crystal & space group & functional & theoretical energy gap [eV] & expt. \\
\hline
ScAlC & Cmcm & r2SCAN meta-GGA & 0.00 & - \\
Sr2Ni3Te2O12 & R3 & r2SCAN meta-GGA & 0.00 & - \\
ordered Zr0.5Ti0.5NCl & No. 11 & HSE06 hybrid DFT & 2.24 & - \\
RbBa5Sn2Bi & Amm2 & HSE06 hybrid DFT & 0.00 & - \\
alpha-sodium alanate & - & DFT (PBE) & 4.63 & - \\
Ba2TaO3N & No. 107 & r2SCAN meta-GGA & 1.48 & - \\
Na2MgFeF6 & C2/m & r2SCAN meta-GGA & 1.00 & - \\
KAgAc2Se4 & R-3m & r2SCAN meta-GGA & 2.20 & - \\
CsBrF4 & P4/mmm & HSE06 hybrid DFT & 5.30 & - \\
vanadium(II) chloride & No. 58 & r2SCAN meta-GGA & 2.00 & - \\
zirconium silicate & No. 166 & HSE06 hybrid DFT & 6.30 & ZrSiO4 (I41/amd): band gap 7.1 eV (estimate from synchrotron-excited luminescence spectra) \\
hafnium nickel germanide (HfNiGe) & No. 62 & r2SCAN meta-GGA & 0.00 & - \\
potassium titanium sulfide (K2TiS3) & No. 12 & HSE06 hybrid DFT & 2.37 & - \\
lutetium bismuth oxide (Lu2BiO) & No. 129 & HSE06 hybrid DFT & 0.00 & - \\
beta-magnesium arsenide & No. 164 & HSE06 hybrid DFT & 1.53 & Mg3As2 (cubic, Ia-3): band gap 2.6 eV \\
bismuth platinum iodide (Bi2PtI2) & No. 87 & HSE06 hybrid DFT & 0.00 & - \\
potassium calcium germanide (K2Ca3Ge8) & No. 166 & HSE06 hybrid DFT & 1.19 & - \\
chromium vanadium oxide (Cr3V3O10) & No. 2 & r2SCAN+U & 1.01 & - \\
LiCa4 intermetallic & No. 166 & r2SCAN+rVV10 & 0.00 & - \\
LiAcTeF2 & No. 164 & HSE06 hybrid DFT & 3.52 & - \\
Hg7F13 & P4/mmm & r2SCAN meta-GGA & 0.00 & - \\
calcium titanium nitride (CaTiN2) & No. 129 & evGW0 & 2.29 & - \\
sodium mercury tin telluride (Na2HgSnTe4) & No. 121 & HSE06 hybrid DFT & 0.83 & - \\
YSiF & No. 63 & HSE06 hybrid DFT & 0.00 & - \\
barium indium selenide (BaIn2Se4) & No. 125 & HSE06 hybrid DFT & 2.49 & BaIn2Se4 (Fddd): band gap 2.62 eV (single crystal, 11 K, optical energy gap) \\
lutetium platinum silicide (LuPtSi2) & No. 71 & r2SCAN meta-GGA & 0.00 & - \\
cristobalite-type boron arsenate & - & an optimally tuned hybrid with spin-orbit coupling & 8.77 & - \\
Cs2Ba(O2)2 & No. 70 & HSE06 hybrid DFT & 3.20 & - \\
lithium antimonide (Li5Sb) & No. 191 & DFT (PBE) & 0.00 & - \\
Co2U5O12 & P-1 & r2SCAN+U & 0.43 & - \\
zirconium nickel antimonide (Zr3Ni4Sb4) & No. 121 & DFT (PBE) & 0.64 & - \\
barium zinc nitride (Ba2ZnN2) & No. 139 & DFT (PBE) & 0.54 & - \\